DFT results

According to SevenNet-l3i5 (machine-learned potential), hexagonal CoNiCu2 in P-6m2 (remark: without LO-TO splitting) has a highest zone-center phonon of 285 cm-1.

According to PET-OMat-S (machine-learned potential), NbV2Pb6 in C222 (remark: without LO-TO splitting) has a highest zone-center phonon of 154 cm-1.

At the DFT (PBEsol) level, tetragonal MoRu2Ni in P4/mmm (remark: without LO-TO splitting) shows a highest zone-center phonon of 223 cm-1.

At the PET-OMat-S (machine-learned potential) level, TaCr4Al3 in P4/mmm (remark: without LO-TO splitting) shows a highest zone-center phonon of 311 cm-1.

According to PET-OMAD-S (machine-learned potential), SrCu2S2 in I4/mmm (remark: without LO-TO splitting) has a highest zone-center phonon of 304 cm-1.

According to SevenNet-0 (machine-learned potential), monoclinic Cu2Al2SeTe3 in C2 (remark: without LO-TO splitting) has a highest zone-center phonon of 323 cm-1.

According to PET-OMat-S (machine-learned potential), tetragonal Mn3FeNi4 in P4/mmm (remark: without LO-TO splitting) has a highest zone-center phonon of 256 cm-1.

According to PET-OMAD-S+D3(BJ) (machine-learned potential), willemite-type Zn2GeO4 (ε_[0001] = -3%, uniaxial) (remark: without LO-TO splitting) has a highest zone-center phonon of 788 cm-1. In the lab, unstrained Zn2GeO4 (R-3) shows a highest zone-centre phonon of 802 cm⁻¹ (micro-Raman).